First-principles data

iron platinum (space group Pm3̄m) | revPBE (remark: not the ground state) | magnetic moment per atom 1.71 μB per atom; vs measured: FePt (P4/mmm): saturation moment per atom 1.7 μB (magnetization)
B20 manganese monosilicide (space group P2₁3), -1.5% equibiaxial strain in (001), other strain components zero | DFT (PBE) | magnetic moment per atom 0.47 μB per atom; vs measured: unstrained MnSi (P213): saturation moment per atom 0.2 μB (magnetization measurement)
Sb₂IrCoO₆ (space group P4mm) | r2SCAN+rVV10 | magnetic moment per atom 0.37 μB per atom
Co₂PtPd (space group P4mm), biaxial ε∥ = -1.2%, (110) plane | DFT (PBE) | magnetic moment per atom 1.11 μB per atom
Fe₁₄CoNi (space group Cmmm), biaxial ε∥ = -1.5%, (001) plane | DFT (PBE) | magnetic moment per atom 2.26 μB per atom
HfVO₄ (space group Cmmm), under uniaxial strain of +1.5% in the [001] direction | r2SCAN meta-GGA | magnetic moment per atom 0.17 μB per atom
NaMnSbO4 (space group P4322) | r2SCAN meta-GGA | magnetic moment per atom 0.00 μB per atom
LiTiV₂O₆ (space group Cm), biaxial ε∥ = -1.6%, (100) plane | DFT (PBEsol) | magnetic moment per atom 0.30 μB per atom
Sr2HfRuO6 (space group I4/m), +1.6% uniaxial strain along [100] | RPBE | magnetic moment per atom 0.20 μB per atom
CdCl2-type nickel chloride (space group R3̄m) | mBJ | magnetic moment per atom 0.67 μB per atom
Mn₃Cu₃ZnAl₅ (space group P4mm), under uniaxial strain of -0.8% in the [100] direction | DFT (PBEsol) | magnetic moment per atom 0.53 μB per atom
Sr₂Fe₂OS₂F₂ (space group I4/mmm), under uniaxial strain of +2% in the [100] direction | DFT (PBE) | magnetic moment per atom 0.87 μB per atom
RhCo (space group P6̄m2) | DFT (PBE) | magnetic moment per atom 1.23 μB per atom
VGa₃ (space group Pm3̄n) | DFT (PBE) (remark: not the ground state) | magnetic moment per atom 0.53 μB per atom
FeCoB₂ (space group Pmn2₁), +3% equibiaxial strain in (001), other strain components zero | DFT (PBEsol) | magnetic moment per atom 0.29 μB per atom
manganese(II) oxide (space group R3̄m), biaxial ε∥ = -3%, (0001) plane | TPSS | magnetic moment per atom 0.00 μB per atom